Calculated properties

Within PBEsol, AlEuKNbO6 [P1] is found to have a Hubbard-I f-to-conduction-band excitation energy of 8.6 eV.

ClK2LaS4 [I-42d] was studied in r2SCAN, where its density equals 2.76 g/cm3 and its cohesive energy of the solid equals 3.96 eV per atom.

FeK2O4Si [I-4] was studied in r2SCAN+rVV10 (remark: the magnetic order is undecided), where its maximum local magnetic moment equals 3.23 μB, its magnetization equals 0.40 T and its min(E_non-FM) − E_FM equals 0.0 meV per magnetic atom.

beryllium hydride (BeH2) [I-42d] was studied in r2SCAN, where its mean atomic volume equals 8 Å3/atom. As measured, BeH2 (Ibam) has a volume of 8.09 Å³/atom (diffraction).

Eu4BrCl6F [Pmn21] was studied in r2SCAN+rVV10, where its net spin moment equals 2.3 μB per atom.

Within r2SCAN, RhCdH [P4/mmm] is found to have a mean atomic volume of 12 Å3/atom.

BPtTe3 [R-3] was studied in HSE06+D3, where its density equals 9.17 g/cm3 and its energy above the convex hull of competing phases equals 43 meV atom⁻¹.

Within r2SCAN, Sc2Se3 [Fddd] is found to have a density of 4.48 g/cm3, an energy above the convex hull of competing phases of -100 meV atom⁻¹ and a cohesive energy of the solid of 5.10 eV per atom. Experimentally, it has a density of 4.55 g/cm³ (Sc2S3 type, orthorhombic, 298 K) and a cohesive energy of 4.91 eV per atom (heats of formation).

Within r2SCAN+U, cesium chromium chloride (Cs4Cr3Cl12) [Cm] (remark: the magnetic order is undecided) is found to have a net spin moment of 0.2 μB per atom.

Within PBEsol, intermetallic Ba2Pd4GaSn [Pmm2] is found to have a density of 7.69 g/cm3 and a total DOS at the Fermi energy of 0.38 per eV per atom.

intermetallic Pt2SnBi3 [Pm] was studied in r2SCAN+rVV10, where its density equals 12.32 g/cm3, its energy above the convex hull of competing phases equals 21 meV atom⁻¹, its cohesive energy of the solid equals 4.21 eV per atom and its total DOS at the Fermi energy equals 0.28 per eV per atom.

As2S5Si [C2] was studied in r2SCAN, where its mean atomic volume equals 30 Å3/atom.

Within HSE06, Na3WN3 [Pc] is found to have a calculated E_g of 2.8 eV.

cesium manganese fluoride (Cs2MnF5) [Cmc21] was studied in r2SCAN+U+rVV10, where its density equals 4.11 g/cm3 and its energy above the convex hull of competing phases equals 27 meV atom⁻¹.

AsGdSe [P4/nmm] was studied in r2SCAN, where its net spin moment equals 0.0 μB per atom.

Within HSE06, lithium silver titanium telluride (LiAg3TiTe4) [P-43m] is found to have a calculated E_g of 1.7 eV.